Calculated properties

## tetragonal Hf1 Mo1 Zn1 Zr1 (space group P4mm)
SCAN results
computed electronic band gap: 0.00 eV

## trigonal Hf2 S2 Se4 Ti1 (space group P-3m1)
MS0 results
remark: doubtful: it includes the strain energy of another functional's geometry
E_f: -1.35 eV per atom

## orthorhombic Nb1 Ta4 V2 (space group Cmmm)
PET-OMAD-S (machine-learned potential) results
atomic volume: 16.5 Å3/atom

## orthorhombic Mo2 N4 Nb1 Zr1 (space group Pmm2)
r2SCAN results
average DOS within approximately ±0.2 eV of the Fermi level: 0.264 states/eV per atom

## monoclinic As1 In2 S3 Sc1 (space group Cm)
HSE06 results
computed electronic band gap: 1.72 eV

## cubic ordered Na0.25Li0.75Br (space group Pm-3m)
PET-OMAD-S (machine-learned potential) results
isotropic aggregate VS: 2.203 km s⁻¹
Debye temperature from elastic constants: 261.3 K

## TiCu2Al (space group Fm-3m), +3% uniaxial strain along [110]
HISS results
atomic volume: 13.6 Å3/atom
lab value: unstrained TiCu2Al (Fm-3m): volume 13.66 Å³/atom (diffraction)

## monoclinic As2 Cd2 P1 Sb1 Si2 (space group C2), +1% uniaxial deformation along [010]
PBEsol results
lowest q = 0 optical phonon frequency ν_opt (minus sign if imaginary): 44.43 cm^-1

## monoclinic Cl1 I1 O2 Pb1 Sr1 Zn1 (space group Cm)
r2SCAN results
computed electronic band gap: 3.10 eV

## triclinic Ag2 Ba1 Ge1 S1 Se3 (space group P1), +2% uniaxial deformation along [100]
PET-OMat-S (machine-learned potential) results
atomic volume: 27.5 Å3/atom

## trigonal Hf1 Mo2 O8 (space group P-3m1)
vdW-DF results
remark: doubtful: it relaxed to a cell whose proportions differ from the given one's by over 8%
E_f: -2.70 eV per atom

## monoclinic S3 Sb1 Y1 (space group P21/m)
DD-r²SCANH results
computed electronic band gap: 1.51 eV

## hexagonal Nb1 Te1 (space group P-6m2)
HSE06 results
E_f: -0.25 eV per atom

## trigonal Br6 K2 Th1 (space group P-31m), -2% uniaxial deformation along [11-20]
HSE06+D3(BJ) results
remark: doubtful: the k-points may have missed a band edge, or a crossing of bands
computed electronic band gap: 5.57 eV

## cubic Ca4 Po3 Te1 (space group Pm-3m), (001) biaxial strain, ε = +1.2%
r2SCAN results
total (electronic + ionic) dielectric constant: 13.0

## trigonal Hf2 S1 Se2 Te1 (space group P3m1), -0.75% uniaxial deformation along [11-20]
HSE06+D3(BJ) results
average DOS within approximately ±0.2 eV of the Fermi level: 0.147 states/eV per atom
energy difference ΔE with respect to the unstrained lattice: 0.502 meV per atom
uniaxial normal stress (compression negative): -0.907 GPa